First-principles data

| compound | space group | functional | volume per atom [Å^3/atom] | observed |
|---|---|---|---|---|
| β-CoAl | - | PET-OMATPES (a learned potential that was trained on r2SCAN), at its own relaxed structure and not DFT's | 11.2 | - |
| elpasolite Cs2AgBiCl6 | - | rev-vdW-DF2 | 31.2 | volume 31.43 Å³/atom (293 K, diffraction) |
| Cd4P2I3 | Pbca | RPBE | 32.1 | volume 28.83 Å³/atom (diffraction) |
| rock-salt EuTe | Fm-3m | BLYP | 37.7 | volume 35.68 Å³/atom (diffraction) |
| Na6Si3OS8 | P21/c | AM05 | 22.6 | - |
| CaZn2 | Imma | vdW-DF2 | 23.5 | - |
| Rb2CuCl4 | Cmce | r2SCAN+D4 | 28.1 | volume 28.70 Å³/atom (diffraction) |
| A15 Mo3Al | - | HSE06+D3 | 14.3 | - |